Simulation summary

At the DFT (r2SCAN) level, orthorhombic GePb6Sn (space group Pmm2) (at 1 GPa) shows a volume of 37 Å^3/atom.
According to DFT-PBEsol, wurtzite gallium antimonide (space group P63mc) has a volume of 29 Å^3/atom.
According to OFR2, orthorhombic B2NbW (space group Amm2) has a volume of 11 Å^3/atom.
According to DFT (r2SCAN), Ba2CdBi2 (space group Cmc21) has a volume of 40 Å^3/atom.
At the PET-OMat-S (machine-learned potential) level, orthorhombic MgPb2Te6Zn3 (space group Pmm2) shows a volume of 36 Å^3/atom.
At the DFT-PBEsol level, Li2TiF6 (space group P42/mnm) (+0.8% biaxial strain in the (100) plane) shows a volume of 11 Å^3/atom. When unstrained Li2TiF6 (P42/mnm) is measured, the volume is 10.64 Å³/atom (diffraction).
According to PET-OMat-S (machine-learned potential), orthorhombic Co4Nb2PtW (space group Pmmm) has a volume of 14 Å^3/atom.
At the MACE-MPA-0 (machine-learned potential) level, monoclinic Al6TiW (space group C2/m) (+1% uniaxial strain along [100]) shows a volume of 15 Å^3/atom.
According to WC, Hf2Ge (space group I4/mcm) has a volume of 19 Å^3/atom.
At the GFN1-xTB (tight binding) level, beta-Si3N4 (space group P63/m) (-0.8% uniaxial strain along [0001]) shows a volume of 11 Å^3/atom. Experimentally, unstrained Si3N4 (P63/m) has a volume of 10.39 Å³/atom (200 K, diffraction).
According to PBEsol+D3(BJ), downeyite (selenium dioxide) has a volume of 14 Å^3/atom. Experimentally, it has a volume of 14.58 Å³/atom (139 K, diffraction).
At the DFT-PBEsol level, bcc gallium (space group Im-3m) shows a volume of 18 Å^3/atom. Measurements on Ga (Cmcm) find a volume of 18.68 Å³/atom (257 K, diffraction).
At the rVV10 level, trigonal S8Sn2TiV (space group P-3m1) shows a volume of 21 Å^3/atom.
At the PET-OMat-S (machine-learned potential) level, trigonal KMoO6Os (space group P312) shows a volume of 16 Å^3/atom.
According to r2SCAN-L, monoclinic AsB2Sb (space group Cm) (+3% uniaxial strain along [100]) has a volume of 16 Å^3/atom.
At the hybrid DFT (HSE06) level, K4CdCl6 (space group R-3c) shows a volume of 30 Å^3/atom. When it is measured, the volume is 27.64 Å³/atom (diffraction).